Computed values

Crystal, Space group, lab value, Functional, Result
L-SbOF, Pnma, -, r2SCAN+D4, computed smallest direct gap 3.91 eV
tantalum pentoxide (Ta₂O₅), No. 5, "Ta2O5 (Amm2): band gap = 4.0 eV (powder, diffuse reflectance)", HSE, computed smallest direct gap 4.42 eV
NbLiN₂, No. 11, -, r²SCAN, computed smallest direct gap 1.70 eV
NaMnF3, Pnma, -, r2SCAN+U+rVV10, computed smallest direct gap 3.93 eV
LuPbO₂F, No. 62, -, HSE, computed smallest direct gap 4.10 eV
scheelite potassium perrhenate, -, density = 4.68 g/cm³ (tetragonal), HSE, computed smallest direct gap 5.87 eV; volumetric mass density 4.50 g/cm3
Fe₃CoLi₄O₈, No. 6, -, r2SCAN+U, computed smallest direct gap 1.68 eV
AlInZnSe₄, No. 82, -, HSE, computed smallest direct gap 2.32 eV; volumetric mass density 4.79 g/cm3
Pb2TiReO6, P-1, -, HSE, computed smallest direct gap 1.67 eV; volumetric mass density 9.98 g/cm3
Ta₃Ac₂Rb₃O₁₂, No. 160, -, r²SCAN, computed smallest direct gap 4.48 eV
MnLaSbO, No. 129, -, r2SCAN+U, computed smallest direct gap 1.22 eV
ThLi₂Se₃, No. 148, -, HSE, computed smallest direct gap 2.98 eV
PtSeS, P3m1, -, r2SCAN+rVV10, computed smallest direct gap 0.69 eV
AgYSe₂, No. 19, -, HSE, computed smallest direct gap 2.05 eV
TaThO₄Cl, No. 11, -, HSE, computed smallest direct gap 5.44 eV
Ta₃Ac₂K₃O₁₂, No. 148, -, HSE, computed smallest direct gap 4.65 eV; volumetric mass density 7.61 g/cm3; energy relative to competing phases 86 meV atom⁻¹